Simulation summary

In the lab, Sn (Fd-3m) shows a volume of 34.19 Å³/atom (diffraction). When diamond cubic elemental tin is calculated with PBE+D3(BJ), the volume is 36 Å³ per atom.

As measured, Bi (R-3m) has a volume of 35.38 Å³/atom (diffraction). We ran PET-OMAD-S (machine-learned potential) on monoclinic elemental bismuth (C2/m) (remark: doubtful: it relaxed to a cell whose proportions differ from the given one's by over 8%) and found that its volume is 32 Å³ per atom.

When orthorhombic NiCo2Si6 (Immm) (at 20 GPa) is calculated with GFN1-xTB (tight binding), the volume is 13 Å³ per atom.

When orthorhombic Ti2WHfO8 (Pmm2) (biaxial ε_∥ = -1.5%, (001) plane) is calculated with DFT (PBEsol), the volume is 17 Å³ per atom.

When cubic SnLiSc (F-43m) is calculated with DFT (PBE), the volume is 21 Å³ per atom.

We ran MACE-MPA-0+D3(BJ) (machine-learned potential) on Ga3ScO6 (R32) and found that its volume is 10 Å³ per atom.

When NiAs-type AlP (P63/mmc) (-0.5% biaxial strain in the (0001) plane) is calculated with DFT (r2SCAN), the volume is 16 Å³ per atom.

We ran PET-OMat-S (machine-learned potential) on orthorhombic Nb4CN3 (Pmm2) (at 6 GPa) and found that its volume is 11 Å³ per atom.